Calculated properties

formula; symmetry; theory; T_c (isotropic Migdal–Eliashberg) [K]; lab value
LaCuAl₄Si₂; #123; isotropic Eliashberg theory in PBEsol; 2.4; -
YAlI; #164; isotropic Eliashberg theory in PBEsol; 0.0; -
SrRhIr; Imma; isotropic Eliashberg theory in PBEsol; 12.1; -
LaRu₂P₂; #139; isotropic Eliashberg theory in PBEsol; 3.0; superconducting temperature = 4.1 K (by magnetisation measurements, on single crystals)
Nb₆CO₂; #162; isotropic Eliashberg theory in PBEsol; 4.3; -
BaPdPbBi; #63; isotropic Eliashberg theory in PBEsol; 1.7; -
TiP-type HfP; -; isotropic Eliashberg theory in PBEsol; 0.0; -
LiGa₂Ge₂; #156; isotropic Eliashberg theory in PBEsol; 1.0; -
ordered Hf₀.₅Zr₀.₅Tc₂; #216; isotropic Eliashberg theory in PBEsol; 16.8; -
MgCu2-type YPt₂; -; isotropic Eliashberg theory in PBEsol; 0.8; superconducting temperature = 1.57 K (C15)
BaRh₂H₇; #65; isotropic Eliashberg theory in r²SCAN; 1.2; -
Zr₂Nb₅Zn; #123; isotropic Eliashberg theory in PBEsol; 9.4; -